AuAl (Cmcm)
functional: r²SCAN
atomic volume: 16.8 Å3/atom

orthorhombic Al12La5 (Immm)
functional: r²SCAN
net magnetization: 0.00 μB/atom

AgCuFeAlTe4 (Pmm2)
functional: HSE06
computed band gap: 0.86 eV

SrCaMoO5 (C2)
functional: r²SCAN
computed minimum direct band gap: 2.95 eV

(100) tetragonal Co4LaB4 surface (P42/n), non-spin-polarized
functional: r²SCAN
surface energy σ: 1.77 J/m²

tetragonal GaIrAg2 (I4/mmm)
functional: r²SCAN
net magnetization: 0.00 μB/atom

Ba2CuO2(BO3) (C2/m)
functional: r²SCAN
volumetric mass density: 4.92 g/cc
energy above the lowest-energy combination of other phases: 34 meV atom⁻¹
atomisation energy per atom: 5.53 eV/atom

monoclinic Rh2Si3Bi (Pm)
functional: r²SCAN
atomic volume: 18.1 Å3/atom

rhombohedral IrMgBiNaO6 (R3)
functional: HSE06
ΔHf: -1.31 eV/atom

AlB2-type Ni2Th, compare: structure
functional: RPBE
volume calculated with the RPBE functional: 18.89 Å3/atom
RPBE formation energy: -0.436 eV/atom
expt.: volume 17.50 Å³/atom (diffraction)

ScW2N5 (Cmcm)
functional: r²SCAN
atomic volume: 12.5 Å3/atom

ZnIn2SnSb4 (P-421m)
functional: r2SCAN+rVV10
net magnetization: 0.00 μB/atom